First-principles data

r²SCAN run on PdCoNi6 in R-3m, at 20 GPa finished: calculated E_gap = 0.00 eV
HSE run on rhombohedral barium metatitanate finished: calculated E_gap = 3.79 eV; vs expt.: BaTiO3 (P4mm): band gap 3.3 eV (n-type)
PBE+D4 run on rock-salt aluminium nitride finished: calculated E_gap = 4.66 eV; vs expt.: AlN (hexagonal, P63mc): band gap 6.28 eV (0 K)
HSE06@PBE run on CuAu-ordered Ga0.5In0.5P, +0.8% biaxial strain parallel to (001) finished: calculated E_gap = 1.71 eV; vs expt.: unstrained Ga0.5In0.5P (alloy, F-43m): band gap 1.9 eV (295 K)